Calculated properties

r²SCAN+SOC run on CuGa₂Ti [Cmcm, orthorhombic] finished: V/N = 14.7 A^3/atom
DFT-HSE06 run on O₄Pb₃ [P4₂/mbc, tetragonal], uniaxial [110] strain of -3.6%, laterally clamped finished: calculated direct band gap = 2.106 eV
PET-OMat-S (machine-learned potential) run on O₂SeY₄ [R-3m, rhombohedral], ε_biax = +0.5% in the (11-20) plane finished: E_strain = 0.528 meV/atom, average in-plane stress (tensile positive) = 0.826 GPa
DFT-HSE06 run on HNdS [P4/nmm, tetragonal] finished: largest local magnetic moment (spin contribution) = 2.842 Bohr magnetons
DFT-HSE06 run on MnCoPd2Ni2 [P2/m], +1.5% uniaxial strain along [010], other dimensions held finished: magnetic moment = 1.52 μB/atom
DFT-PBEsol run on CuFeO₂ [C2/m, monoclinic] finished: D_calc = 5.754 g/cm3, nearest-neighbor distance averaged over all atoms = 1.857 Å, a = 5.283 Å, b = 2.910 Å, lattice parameter c = 5.961 Å, conventional-cell β = 107.5 deg; vs experiment: b = 3.04 Å (4 K, neutron powder diffraction, on the paper's own axes); CuFeO2 (delafossite, R-3m): density 5.41 g/cm³ (natural mineral)
DFT-HSE06 run on Cr₃N₆NbTi₂ [P3m1, trigonal] (remark: doubtful) finished: largest local magnetic moment (spin contribution) = 2.716 Bohr magnetons
DFT-PBEsol run on Cr₃GaMn₂S₈ [R-3m, rhombohedral] (remark: not the ground state) finished: V/N = 17.9 A^3/atom
DFT-r2SCAN run on S₂Sb₃Se₂ [C2/m, monoclinic] finished: formation energy = -0.12 eV/atom
DFT-PBEsol run on Hg₂Mg₃STe₄ [R3m, rhombohedral] finished: D_calc = 5.344 g/cm3, nearest-neighbor distance averaged over all atoms = 2.711 Å, a = 4.474 Å, lattice parameter c = 54.65 Å, average Mg-site bond length (4 nearest neighbors) = 2.733 Å
HISS+SOC run on As₂La₂Ni₂SiSn [P4mm, tetragonal] finished: calculated E_gap = 0.00 eV
r²SCAN+D3(BJ) run on AlScTe₃ [Cmc2₁, orthorhombic] finished: D_calc = 4.821 g/cm3, nearest-neighbor distance averaged over all atoms = 2.660 Å, a = 4.145 Å, b = 21.94 Å, lattice parameter c = 6.888 Å, average Al-site bond length (4 nearest neighbors) = 2.623 Å
DSH run on BiO₄Sc [Cmmm, orthorhombic], under an applied pressure of 2 GPa finished: calculated direct band gap = 2.917 eV
DFT-PBEsol run on Al₂Ga₃N₆Y [C222, orthorhombic] finished: arithmetic mean of the Voigt and Reuss shear moduli = 69.56 GPa, Hill-averaged Young's modulus = 184.0 GPa, νH = 0.323, longitudinal acoustic velocity (polycrystalline average) = 7.271 km/s, transverse wave speed cT in a polycrystalline solid = 3.720 km/s
DFT-r2SCAN run on AsN₂U₂ [P-3m1, trigonal] finished: V/N = 17.4 A^3/atom
MACE-MPA-0 (machine-learned potential) run on CuRu₂Ti₃ [P-3m1, trigonal] finished: bulk modulus B0 = 181 GPa